Computed values

Q: What does r2SCAN+rVV10 give for Nb3CoAl3Ge2 (space group P-62m)?
A: The volume is 15.0 Å³ per atom.

Q: What does PBEsol give for 33R-carborundum (space group #160) (+3% biaxial strain in (0001), no Poisson relaxation) (remark: without LO-TO splitting)?
A: The top optical phonon is 907 cm⁻¹.
Measurements on unstrained SiC (3C (zinc blende), F-43m) find a highest zone-centre phonon of 797.5 cm⁻¹ (292 K, FTIR reflectance).

Q: What does PBEsol give for Ba₂YAu₅S₆ (space group #12) (remark: doubtful)?
A: The mean electronic relative permittivity is 10.37 and the long-wavelength refractive index (mean over directions) is 3.220.

Task: estimate the r²SCAN result for Sr₄Ir₄CdInSi₂ (space group #107).
Answer: density of states within about 0.4 eV of the Fermi level 0.375 states/eV per atom

Task: estimate the PET-OMAD-S (machine-learned potential) result for MgYPdRh (space group #216).
Answer: volume 17.6 Å³ per atom

Q: What does PET-OMAD-S (machine-learned potential) give for ordered Nb₀.₅Ta₀.₅Mo₂ (space group #35)?
A: The energy of formation is -0.05 eV per atom.

Task: estimate the r²SCAN result for TiPtCu₄ (space group #216) ([110]–[001] shear strain: +4.5%).
Answer: mean distance to the nearest neighbour 2.478 Å, shortest distance from Pt to its first shell of neighbours 2.746 Å and longest distance from Pt to its first shell of neighbours 3.013 Å

Task: estimate the HSE06 result for SrCu₄Sb₂ (space group #166).
Answer: volume 19.8 Å³ per atom

Q: What does optB88-vdW give for PdSe₂ (palladium diselenide) (space group #14) ((001) in-plane biaxial strain of +2%)?
A: The volume is 22.8 Å³ per atom.
Measurements on unstrained PdSe2 (Pbca) find a volume of 21.20 Å³/atom (diffraction).

Task: estimate the PBEsol result for BaCaPH (space group #186).
Answer: elastic Debye temperature 256.3 K

Q: What does rSCAN give for ZrIrRhIn (space group #119)?
A: The volume is 17.0 Å³ per atom.

Q: What does HSE06 give for Sc₄Zr₂Cr₂ON (space group #139)?
A: The calculated band gap is 0.00 eV.

Q: What does BEEF-vdW give for chalcopyrite AgFeSe2 (space group I-42d)?
A: The calculated band gap is 0.19 eV.
In experiments on AgFeSe2 (I-42d), the band gap is 0.23 eV (chalcopyrite).

Q: What does PET-OMat-S+D3(BJ) (machine-learned potential) give for SnSi7C8 (space group R3m)?
A: The bulk modulus is 201 GPa.

Q: What does SevenNet-0 (machine-learned potential) give for CaPb₂F₆ (space group #71)?
A: The energy of formation is -2.87 eV per atom.

Q: What does MACE-MPA-0 (machine-learned potential) give for ZnAl₅ (space group #2) (remark: doubtful)?
A: The lowest optical phonon at the zone centre (negative if imaginary) is 77.38 cm⁻¹.